Computed values

crystal  symmetry  case  method  calculated band gap Eg [eV]  lab value
Tl₃AsO₃  R3m, #160  -  HSEsol  1.9  -
TiSiC₂  R3m, #160  -  GW (G₀W₀@PBE)  1.7  -
In₄Ga₄SSe₇  P3m1, #156  -  HSE06@PBE  1.1  -
CoCuGe₂  Pmn2₁, #31  -  PBEsol  0.0  -
ordered InP₀.₂₅As₀.₇₅  R3m, #160  -  AM05  0.0  -
MgS  P6₃mc, #186  -  HSE06  4.6  -
ScGeSe₂I  I4̄m2, #119  -  HSEsol  1.3  -
CdZnSSe  P3m1, #156  external pressure of 4 GPa  PBEsol  0.7  Cd0.5Zn0.5S0.5Se0.5 (wurtzite, P63mc): band gap = 2.43 eV (film, 300 K, optical transmission)
ordered W₀.₅Mo₀.₅O₂  P6̄m2, #187  (0001)-plane biaxial strain: +2%  HSEsol  0.6  -
Li3AlAs2Mo2O14  P-1  +2.4% uniaxial strain along [001]  PBE0@PBE  5.5  -
EuTiO3  Pm-3m  +2.4% biaxial strain in the (110) plane  PBEsol  0.0  -
CuAu-type In₀.₅Ga₀.₅As  -  (001)-plane biaxial strain: +1.5%  PBE+D3(BJ)  0.0  In0.5Ga0.5As (alloy, F-43m): band gap = 0.72 eV (polycrystal, 300 K, direct, n = 5e16 to 2.5e18 cm-3, photoconductivity)